Computed values

La<sub>2</sub>NiZnO<sub>6</sub> (space group R-3)
functional: PET-OMAD-S (machine-learned potential)
volume: 11.6 Å³/atom

KLaHf<sub>2</sub>O<sub>6</sub> (space group Amm2), constrained to the KLaTi<sub>2</sub>O<sub>6</sub> lattice
functional: DFT-PBE
mean distance to the nearest neighbour: 2.107 Å
mean distance from the Hf site to its 6 nearest neighbours: 1.988 Å

CoRhAs (space group P-62m)
functional: DFT-r2SCAN
volume: 13.9 Å³/atom
observed: CoRhAs (Pnma): volume 12.99 Å³/atom (diffraction)

Zn3CdF8 (space group Pm-3m)
functional: PBE+D3
energy of formation: -2.34 eV/atom

hexagonal VSi<sub>2</sub>
functional: DFT (LDA)
density of states within about 0.2 eV of the Fermi level: 0.581 states/eV per atom

HfNbO₄ (hafnium niobium oxide) (space group Pc)
functional: SevenNet-l3i5 (machine-learned potential)
energy of formation: -2.92 eV/atom

MoSSe (space group P-6m2), (0001) in-plane biaxial strain of +1.5%
functional: SevenNet-0+D3(BJ) (machine-learned potential)
remark: without LO-TO splitting
top optical phonon: 441 cm-1
observed: MoSSe (Janus 2H-type monolayer, P3m1): highest zone-centre phonon 441 cm⁻¹ (monolayer, 298 K, Raman)

Co<sub>5</sub>Pd (space group R32), under uniaxial strain of -1% in the [1-100] direction
functional: DFT-PBEsol
density of states within about 0.2 eV of the Fermi level: 0.883 states/eV per atom
spin polarisation near the Fermi level: -67.34 %
largest spin moment on one atom: 1.699 μB
energy relative to the unstrained cell: 0.956 meV/atom
uniaxial stress, positive in tension: -2.771 GPa

B<sub>2</sub>NAs (space group R3m), constrained to the B<sub>2</sub>NP lattice
functional: MACE-MPA-0 (machine-learned potential)
lowest optical phonon at the zone centre (negative if imaginary): 254.9 cm⁻¹

GaAlSb2 (space group Pmc21)
functional: PET-OMAD-S (machine-learned potential)
bulk modulus: 49 GPa

ZrTiS<sub>4</sub> (space group P-3m1), (0001) in-plane biaxial strain of +3%
functional: SevenNet-0+D3(BJ) (machine-learned potential)
lowest optical phonon at the zone centre (negative if imaginary): 28.21 cm⁻¹

rutile-type WO<sub>2</sub>
functional: r2SCAN+SOC
calculated band gap: 0.00 eV